Computed values

| crystal | symmetry | theory | remark | result | measured |
|---|---|---|---|---|---|
| L21 Ni2ZrAl | - | RPBE | - | magnetic moment 0.0 μB per atom | - |
| rock-salt NaBr | Fm-3m | B3LYP | - | theoretical least direct gap 5.57 eV | band gap = 7.1 eV |
| normal spinel magnesium aluminium oxide | - | HSE06+D3 | - | elastic constant C33 293 GPa; elastic constant C44 158 GPa; elastic constant C66 158 GPa | C44 = 157.58 GPa (spinel, single crystal, 298 K) |
| Ca4LaO(BO3)3 | Cm | vdW-DF3-opt2 | - | lattice constant a 8.127 Å; lattice constant b 16.041 Å; lattice constant c 3.614 Å; cell angle β 101.32 degrees | a = 8.168, b = 16.081, c = 3.63 Å (X-ray diffraction, on the paper's own axes) |
| PbFeO(BO3) | No. 62 | vdW-DF-cx | - | spin moment of Fe 3.41 μB | - |
| PdGa | No. 198 | RPBE | - | formation energy -0.6 eV per atom | formation enthalpy = -143 kJ/mol (give or take 0.024, by high-temperature direct synthesis calorimetry) |
| CrB-type ZrNi | - | DFT (r2SCAN) | - | formation energy -0.5 eV per atom | formation enthalpy = -101 kJ/mol (give or take 0.016, by direct synthesis calorimetry) |
| defect chalcopyrite cadmium indium telluride | - | DFT (PBEsol) | - | formation energy -0.3 eV per atom | - |
| delafossite CoPdO2 | R-3m | BLYP | - | lattice constant a 2.909 Å; lattice constant c 18.042 Å | a = 2.83, c = 17.743 Å (delafossite) |
| CuCrO2 | R-3m | revPBE | the highest of several in any direction | LO phonon at Γ 678 cm⁻¹ | - |
| CsCl-type ZrRu | - | rVV10 | - | volume 18 Å³ per atom | volume = 17.21 Å³/atom (diffraction) |
| CdSb (cadmium monoantimonide) | No. 61 | hybrid DFT (HSE06) | - | bulk modulus 45 GPa | - |
| Pd(IO3)2 (palladium(II) iodate) | No. 61 | HSEsol | - | theoretical least direct gap 3.02 eV | - |
| IrSi3 (iridium trisilicide) | No. 186 | RPBE | - | magnetic moment 0.0 μB per atom | - |
| fcc calcium metal | - | PBEsol, at 300 K with vibrations, on the crystal relaxed again in that | - | volume 41 Å³ per atom | volume = 43.34 Å³/atom (diffraction) |
| W5B21 | No. 176 | r²SCAN+rVV10 | - | lattice constant a 8.960 Å; lattice constant c 6.336 Å | - |
| antimonselite (diantimony triselenide) | - | r²SCAN+rVV10 | without LO-TO splitting | highest zone-center phonon 230 cm⁻¹ | highest zone-centre phonon = 213.3 cm⁻¹ (orthorhombic Pbnm, single crystal, Raman spectroscopy) |
| YbTe | Fm-3m | vdW-DF3-opt2 | - | isotropic shear modulus 30.4 GPa; isotropic Young's modulus 73.8 GPa; isotropic Poisson's ratio 0.213; elastic constant C11 118 GPa; elastic constant C12 5.4 GPa; elastic constant C13 5.4 GPa | - |
| L21 Ni2MnIn | - | HSE06+D3 | D3 may have made this false | volume 14 Å³ per atom | volume = 13.96 Å³/atom (diffraction) |
| InP (indium monophosphide) | - | DFT (PBE) | without LO-TO splitting | highest zone-center phonon 284 cm⁻¹ | highest zone-centre phonon = 302 cm⁻¹ (zinc blende, confocal micro-Raman) |
| Ba2BiFeS5 | Pnma | HSE06+D3 | - | spin moment of Fe 3.64 μB | ordered moment = 3.78 μB (orthorhombic Pnma, for Fe, neutron powder diffraction) |
| demicheleite-(Br) (bismuth thiobromide) | No. 62 | DFT (PBEsol) | - | theoretical least direct gap 1.91 eV | BiSBr (Pnma): smallest direct gap = 1.97 eV (nanostructure, diffuse reflectance) |
| B11 TiAg | - | DFT (PBE) | - | lattice constant c 8.207 Å | a = 2.9, c = 8.14 Å (B11) |
| galenobismutite (PbBi2S4) | - | AM05 | it relaxed far from the starting structure | bulk modulus 31 GPa | bulk modulus = 43.9 GPa (galenobismutite, single crystal, single-crystal X-ray diffraction) |
| NaBO2 (sodium metaborate) | No. 167 | r²SCANh | - | theoretical band gap 5.8 eV | - |
| Ru3Sn7 | No. 229 | AM05 | - | volume 20 Å³ per atom | volume = 20.46 Å³/atom (293 K, diffraction) |
| alpha-silver gallate | - | HSEsol | - | bulk modulus 171 GPa | bulk modulus = 169 GPa (3-layer polytype, powder, synchrotron XRD to 9.7 GPa) |
| olivine-type Mg2GeSe4 | - | HSEsol | - | theoretical least direct gap 2.54 eV | band gap = 2.02 eV (orthorhombic, single crystal) |
| Fe2TiO4 (ferrous orthotitanate) | No. 74 | r²SCANh | - | theoretical band gap 0.5 eV | Fe2TiO4 (Fd-3m): band gap = 2.12 eV |
| pyrite FeS2 | Pa-3 | DFT (PBE) | - | electronic permittivity 20.4 | electronic permittivity = 19.8 (298 K) |
| marcasite iron ditelluride | - | DFT (PBEsol) | - | magnetic moment 0.0 μB per atom | - |
| Ruddlesden–Popper Sr3Ti2O7 | No. 139 | DFT (PBEsol) | - | theoretical band gap 1.9 eV | band gap = 3.2 eV (layered perovskite) |